A Cl-for-Se substitution (6-fold site) in a sheet of ordered Sb2Se1.5Te1.5 (1-in-6 replacement) was studied in r²SCAN (remark: doubtful), where its workfunction equals 4.28 eV.
A neutral As vacancy in Al3As2Sb [I-4m2] (30-atom cell, from the pure elements) was studied in r²SCAN, where its formation energy E_f equals 4.54 eV.
Co [I4/mmm] (under +2.4% of biaxial strain in the (001) plane) was studied in GGA-PBE, where its density of electronic states g(E) within roughly 0.4 eV on either side of the Fermi level equals 1.148 states/eV per atom, its spin polarization near the Fermi level equals -72.78 % and its largest atomic spin magnetic moment equals 1.765 Bohr magnetons. In the lab, unstrained Co (P63/mmc) shows an ordered moment of 1.71 μB (powder, for Co).
Within r²SCAN, the (100) surface of RuB2 [Pmmn] (14.2 Å film) is found to have a surface energy γ of 2.70 J m-2.